First-principles data

[CHGNet 0.3.0 (machine-learned potential)] hexagonal ZnTe (No. 186): G_H = 3.43 GPa, Young's modulus (Voigt–Reuss–Hill average) = 10.08 GPa, second-order elastic constant C11 = 64.86 GPa, second-order elastic constant C12 = 53.45 GPa, second-order elastic constant C13 = 51.01 GPa, second-order elastic constant C33 = 70.87 GPa [lab value: ZnTe (F-43m): shear modulus 23.5 GPa, Young's modulus 61.1 GPa]
[PET-OMat-S+D3(BJ) (machine-learned potential)] tetragonal perovskite PbTiO3, +0.8% axial strain in the [110] direction (remark: without LO-TO splitting): highest Γ-point phonon frequency = 654 1/cm [lab value: unstrained PbTiO3 (tetragonal, P4mm): highest zone-centre phonon 794 cm⁻¹ (single crystal, A1(LO3) mode, Raman)]
[PBEsol] zinc bismuth tin oxide ZnBi2SnO6 (No. 146): a = 5.712 Å, unit-cell edge length c = 14.21 Å, volumetric mass density = 8.662 g/cm3, average distance from each atom to its closest neighbor = 2.093 Å, shortest O–X distance (X in the first shell) = 2.034 Å, maximum distance from O to its first-shell neighbors = 2.477 Å
[vdW-DF-C09] Nb3Mo3RhAl (Pmm2): mean density of states in a window of roughly ±0.2 eV centred on E_F = 1.210 states/eV per atom
[LAK] intermetallic Ni3Al (No. 225), at a pressure of 12 GPa: mean density of states in a window of roughly ±0.2 eV centred on E_F = 0.628 states/eV per atom, average Fermi velocity = 3.297 10⁵ m/s
[PBE] lithium iodide LiI (No. 225): calculated E_g^dir = 4.299 eV [lab value: band gap 6.0 eV]
[PBEsol] vanadium tungsten oxide VWO5 (No. 31), biaxial ε_∥ = +1.2%, (001) plane: mean density of states in a window of roughly ±0.4 eV centred on E_F = 0.235 states/eV per atom, spin polarization near the Fermi level = 66.75 %, largest single-site spin moment (m_max) = 0.693 μB, strain energy per atom = 2.863 meV/atom, half-trace of the in-plane stress tensor (compression negative) = 3.312 GPa
[PBE] SnGe2SiO8 (No. 5): a = 7.253 Å, cell parameter along the b axis = 7.218 Å, unit-cell edge length c = 7.517 Å, volumetric mass density = 3.545 g/cm3, average distance from each atom to its closest neighbor = 1.728 Å, angle β between the conventional lattice vectors a and c = 90.06 °
[r2SCAN] Al3N2P (P3m1) (remark: doubtful: it includes the strain energy of another functional's geometry): E_f = -1.03 eV atom⁻¹
[PBEsol] zinc-blende GaN (No. 216), biaxial ε_∥ = +3%, (110) plane: calculated E_g^dir = 1.225 eV [lab value: unstrained GaN (zincblende, F-43m): band gap 3.3 eV (low temperature)]
[HSE06] brookite TiO2 (Pbca), -3% uniaxial strain along [001]: calculated band gap E_g = 3.75 eV [lab value: unstrained TiO2 (brookite, Pbca): band gap 3.0 eV]
[PBE+D3(BJ)] GaVS2Se2 (P-4m2): cell volume per atom = 23.6 Å³ per atom
[rVV10] ScGe2SbTe5 (No. 156): a = 4.283 Å, unit-cell edge length c = 17.28 Å, volumetric mass density = 5.744 g/cm3, average distance from each atom to its closest neighbor = 2.963 Å
[PBE] NiAs (Fm-3m): E_f = -0.03 eV atom⁻¹ [lab value: NiAs (P63/mmc): formation enthalpy -73.291 kJ/mol (single crystal, 298.15 K)]
[HSE06] wurtzite AlP, +1% axial strain in the [11-20] direction: calculated E_g^dir = 3.137 eV [lab value: unstrained AlP (phase not stated): smallest direct gap 3.62 eV (77 K)]
[PET-OMat-S (machine-learned potential)] intermetallic LiPdAl2 (No. 225): cell volume per atom = 14.2 Å³ per atom [lab value: volume 13.81 Å³/atom (diffraction)]